DFT results

fergusonite TaLuO4 [#15], -1.6% biaxial strain in the (001) plane by r²SCAN → lattice constant a 6.807 Å, lattice constant b 10.66 Å, lattice constant c 5.028 Å, density 10.00 g/cm³, mean distance to the nearest neighbour 1.952 Å, shortest distance from O to its first shell of neighbours 1.858 Å; vs lab value: unstrained TaLuO4 (phase not stated): density 9.75 g/cm³
SbInSe3 [#11] by GGA-PBEsol → lowest optical phonon at the zone centre (negative if imaginary) 45.79 cm⁻¹
Li2TlP [Fm-3m] by LDA → volume 16.5 Å³ per atom
Cs4SiCN4 [C2/m] by r²SCAN+SOC (remark: doubtful: it includes the strain energy of another functional's geometry) → formation energy -0.38 eV per atom
NiCu4 [#12] by GGA-PBEsol (remark: doubtful: it relaxed to a cell whose proportions differ from the given one's by over 8%) → formation energy 0.01 eV per atom
Sn2MgSb2 [#36] by GGA-PBEsol (remark: without LO-TO splitting) → highest zone-center phonon 205 cm⁻¹
InCu2Ba [#166] by r²SCAN+rVV10 → formation energy -0.19 eV per atom
InBiV2O8 [I-4m2] by LDA+U → hole mass (harmonic mean over directions) 1.258 m_e
Ge3N2O3 [#63] by HSE → formation energy -0.80 eV per atom
NiSrF6 [#166] by r²SCAN → formation energy -2.75 eV per atom
Ti2HfS3Se2Te [#8] by rVV10 → bulk modulus 36 GPa
CaCs2Se2 [#72] by LMBJ → hole mass (harmonic mean over directions) 1.536 m_e
Ni2LaBaAs2 [#164] by SevenNet-l3i5 (machine-learned potential) → volume 22.5 Å³ per atom
Hg3K3Rb3Te2Se [#44], at 3 GPa by r²SCAN → lattice constant a 5.625 Å, lattice constant b 16.93 Å, lattice constant c 8.024 Å, density 5.692 g/cm³, mean distance to the nearest neighbour 3.374 Å, shortest distance from Rb to its first shell of neighbours 3.309 Å
PbZnSr2Te4 [#10] by r²SCAN → electron effective mass 0.30 electron masses
CoB2O4 [#15] by HSE06+BSE (remark: not the ground state; doubtful: a single step from semilocal orbitals may not be sound here) → binding energy of the lowest direct exciton 1.275 eV, energy of the lowest bright exciton 2.811 eV, refractive index at 589 nm with excitons 2.313
SiTeS [#24] by LDA → formation energy -0.33 eV per atom
Co5TiS6 [#162] by GGA-PBEsol → transverse speed of sound in a polycrystal 2.656 km/s, elastic Debye temperature 385.8 K
Sn3Rh4Nb4Sb [#215], -1% biaxial strain in the (111) plane by PET-OMat-S (machine-learned potential) → volume 19.7 Å³ per atom
Ti2Ge2O7 [#12] by GGA-PBEsol (remark: without LO-TO splitting) → highest zone-center phonon 972 cm⁻¹
Al2ZnAu2Sr [#12] by r²SCAN+SOC → density of states within about 0.4 eV of the Fermi level 0.302 states/eV per atom
SnPbGe3Si3 [Pm], -1% biaxial strain in the (001) plane by r²SCAN → volume 24.6 Å³ per atom
Ni8VNb3 [#71] by GGA-PBEsol (remark: doubtful: it relaxed to a cell whose proportions differ from the given one's by over 8%) → density of states within about 0.4 eV of the Fermi level 0.669 states/eV per atom, shear modulus (Hill average) 63.00 GPa, Young's modulus (Hill average) 172.8 GPa, highest zone-centre vibration of the computed cell 271.7 cm⁻¹, energy of mixing from NbNi2 and VNi2 in the I4/mmm structure 10.38 meV/atom, Poisson's ratio (Hill average) 0.371
Ag4BC [#123] by GGA-PBEsol (remark: doubtful: the cell and its end members may not have kept one structure) → energy of mixing from Ag2B and Ag2C in the Fm-3m structure -3.132 meV/atom
MnCuGdGe2 [#119] by PBEsol+DMFT → largest lasting moment of a d shell in the paramagnet 2.945 μB, largest instantaneous moment of a d shell 3.223 μB
Al2Pt4TiSc [#123] by MACE-MPA-0 (machine-learned potential) (remark: doubtful: it relaxed to a cell whose proportions differ from the given one's by over 8%) → volume 15.7 Å³ per atom
rhombohedral BaTiO3 [R3m], at 8 GPa by GGA-PBEsol → lattice constant a 5.543 Å, lattice constant c 6.790 Å, density 6.431 g/cm³, mean distance to the nearest neighbour 2.094 Å, shortest distance from Ba to its first shell of neighbours 2.753 Å, longest distance from Ba to its first shell of neighbours 2.791 Å; vs lab value: BaTiO3 (R3m) at ambient pressure: a = 5.657, c = 6.957 Å (diffraction); BaTiO3 (perovskite, P4mm) at ambient pressure: density 6.02 g/cm³
SnFeMnNb [#216] by HISS → bulk modulus 234 GPa
AuAg2Li3F6 [#12] by GGA-PBEsol → bulk modulus 65 GPa
Ti3HfGe2C6 [#156] by HSE → theoretical smallest direct gap 1.637 eV
Cd5ZnMgTe7 [#8], at 2 GPa by HSE → theoretical smallest direct gap 1.930 eV
Al2BNP2 [#8] by vdW-DF2 (remark: doubtful) → hole mass (harmonic mean over directions) 0.460 m_e